DFT results

tetragonal WSi2 [I4/mmm], -3.6% biaxial strain in the (001) plane; GGA-PBE (remark: without LO-TO splitting); highest zone-center phonon frequency: 435 cm-1; vs experimental value: WSi2 (I4/mmm): highest zone-centre phonon = 450 cm⁻¹ (film, Raman scattering)
ω-Ti; GFN1-xTB (tight binding); shear modulus (Hill average): 40.62 GPa; Young's modulus (Hill average): 111.3 GPa; energy relative to the hcp structure: 153.8 meV/atom; Poisson's ratio (Hill average): 0.370; longitudinal speed of sound in a polycrystal: 6.723 km/s; transverse speed of sound in a polycrystal: 3.055 km/s; vs experimental value: shear modulus = 60 GPa (polycrystal, resonant ultrasound), Young's modulus = 152 GPa (polycrystal, resonant ultrasound); Ti (P63/mmc): Poisson's ratio = 0.34 (>99% pure), longitudinal speed of sound = 6000 m/s, or 6 km/s (mean value), transverse speed of sound = 3125 m/s (298 K)
CuNi₇ [Fm3̄m]; r²SCAN; density of states within about 0.2 eV of the Fermi level: 1.103 states/eV per atom; spin polarisation near the Fermi level: -75.34 %; shear modulus (Hill average): 96.62 GPa; Young's modulus (Hill average): 251.7 GPa; elastic constant C11: 287.2 GPa; elastic constant C12: 174.7 GPa
Ba5P4 [Pnma]; B3LYP; calculated smallest direct gap: 2.340 eV